Hg₅SSe₄ (space group R3m) (uniaxially strained by +2% along [0001]) was studied in DFT-PBEsol, where its lattice constant a equals 4.281 Å, its lattice constant c equals 53.87 Å, its density equals 7.870 g/cm³, its mean distance to the nearest neighbour equals 2.633 Å, its shortest distance from Se to its first shell of neighbours equals 2.658 Å and its longest distance from Se to its first shell of neighbours equals 2.680 Å. Within DFT (LDA), the zinc tin oxide ZnSnO₃ (space group C2/m) (uniaxially strained by +3% along [001]) is found to have a lattice constant a of 12.57 Å, a lattice constant b of 3.210 Å, a lattice constant c of 6.164 Å, a density of 6.416 g/cm³, a mean distance to the nearest neighbour of 1.944 Å and a shortest distance from Zn to its first shell of neighbours of 1.897 Å. Al4ZrC4 (space group P-3m1) (-3% uniaxial strain along [1-100]) was studied in DFT-PBE, where its lattice constant a equals 3.285 Å, its lattice constant c equals 22.18 Å, its density equals 3.882 g/cm³, its mean distance to the nearest neighbour equals 2.030 Å, its shortest distance from Al to its first shell of neighbours equals 1.930 Å and its longest distance from Al to its first shell of neighbours equals 2.224 Å. Experiment gives unstrained Al4ZrC4 (P-3m1) a = 3.325, c = 21.972 Å (X-ray powder diffraction). Within DFT-r2SCAN, a two-dimensional structure of HfTe₂I₂ is found to have a lattice constant a of 7.441 Å, a lattice constant b of 13.41 Å, a mean distance to the nearest neighbour of 2.843 Å and a height between the outermost atoms of 4.738 Å.